Compound; Symmetry; System; observed; Method; Remark; Result
1T-platinum disulphide; No. 164; -; band gap 0.7 eV (powder, quoted from Hulliger); DD-RSH-CAM; -; theoretical bandgap 0.95 eV
SrMgH4; No. 36; La dopant on a Sr site (La_Sr), 1 out of 8; -; vdW-DF-cx; doubtful: it includes the strain energy of another functional's geometry; substitution energy 0.67 eV
Cs4Li3AgTi2Te8; No. 5; -; -; r2SCAN; -; CBM effective mass 1.72 m_e
LaAuZn2; Cmcm; -; -; PBEsol; -; theoretical bandgap 0.00 eV